formula  symmetry  case  method  remark  result  observed
Hf₄CN₂  I4̄m2  -  LAK  -  density of states within about 0.2 eV of the Fermi energy 0.512 states/eV per atom  -
Ga₄PAs₃  Pmm2  -  r2SCAN  -  VRH shear modulus G 50.78 GPa; Young's modulus (Voigt–Reuss–Hill average) 124.8 GPa; VRH Poisson's ratio 0.228; Vickers hardness (empirical model) 7.668 GPa; speed of sound (longitudinal, polycrystalline) 5.360 km/s  -
VWN₂  Imm2  -  LAK  -  density of states within about 0.2 eV of the Fermi energy 0.528 states/eV per atom; average band velocity magnitude at E_F 3.841 10⁵ m/s  -
WMo₃S₆Se₂  Cm  -  PBE+D3(BJ)  -  atomic volume 17.9 Å³ per atom  -
CaMnN₂  P6₃/mmc  (112̄0) in-plane biaxial strain of +0.5%  PBE  -  net spin moment 0.74 μ_B/atom  -
Li₂SrNb₂O₇  I4/mmm  (001) in-plane biaxial strain of +3%  PBEsol  doubtful: the differences between the cells may be largely numerical noise or rounding  CBM effective mass 0.43 m_e  -
GaInAsBi  P3m1  -  MACE-MPA-0 (machine-learned potential)  -  bulk modulus 42 GPa  -
Pb₃ZrSn₂O₉  Cm  with the lattice vectors of Pb₃ZrTi₂O₉  PBEsol  -  calculated lowest direct band-gap energy E_dir 2.807 eV  -
Sn₃SiGe₄  P4̄3m  (001) in-plane biaxial strain of -1.2%  GFN1-xTB (tight binding)  -  elastic strain energy 1.950 meV atom⁻¹; avg. in-plane stress (+ = tension) -0.984 GPa  -
Sr2ZrGeO6  Fm-3m  -  PBEsol  -  length of lattice vector a 7.914 Å; density 5.830 g/cc; mean nearest-neighbour distance 2.093 Å  -
Sc₅In₂N₇  C2/m  -  PBEsol  -  CBM effective mass 0.38 m_e  -
TiO₂  -  2D form  HSE06  -  calculated band gap 4.25 eV  -
Li4SiGeO6  Cm  +2.4% uniaxial strain along [001]  vdW-DF2  -  m_h* (harmonic average over directions) 3.266 m_e; elastic strain energy 2.169 meV atom⁻¹; uniaxial stress (tension positive) 2.681 GPa  -
ZnMnS2  Cm  -  AM05  -  atomic volume 19.9 Å³ per atom  -
Al₂InGaO₆  R3  ε = +1.6% along [112̄0], all other strain components zero  PET-OMAD-S+D3(BJ) (machine-learned potential)  -  elastic strain energy 2.941 meV atom⁻¹; uniaxial stress (tension positive) 6.098 GPa  -
FePtPd₂Ni₄  P4mm  -  PET-OMat-S (machine-learned potential)  -  formation enthalpy -0.05 eV per atom  -
ZnSnO₂  P4mm  at p = 2 GPa  PBE+D3(BJ)  -  single-crystal elastic constant C11 98.14 GPa; single-crystal elastic constant C12 94.83 GPa; single-crystal elastic constant C13 22.44 GPa; single-crystal elastic constant C33 36.81 GPa; single-crystal elastic constant C44 -4.15 GPa  -
Zr3CN2  Immm  -  r2SCAN  -  longest center-to-vertex distance in the N coordination polyhedron 2.344 Å  -
In₃GaTe₄  I422  at p = 1 GPa  r2SCAN  -  relative change in volume ΔV/V_0 -3.876 %  -
NbSSe  P3̄m1  -  PBE+D3(BJ)  -  configurational energy (P3m1 ordering taken as zero) 4.603 meV atom⁻¹  -
NbAs  I4₁md  -  PBE  -  atomic volume 17.7 Å³ per atom  volume 17.39 Å³/atom (diffraction)
In2PSb  R-3m  -  PBEsol  -  formation enthalpy -0.01 eV per atom  -
Li3Fe2CoO6  C2/m  -  PBE+U  -  formation enthalpy -1.89 eV per atom  -
tetradymite-type Sb2SeTe2  R-3m  +1% biaxial strain in the (0001) plane  PBE+D3(BJ)  -  length of lattice vector a 4.230 Å; c-axis length 28.98 Å; density 6.409 g/cc; mean nearest-neighbour distance 2.996 Å; minimum first-shell distance around Se 3.003 Å; longest center-to-vertex distance in the Se coordination polyhedron 3.003 Å  unstrained Sb2SeTe2 (rhombohedral tetradymite, R-3m): a = 4.178, c = 29.896 Å (300 K, hexagonal setting, powder XRD)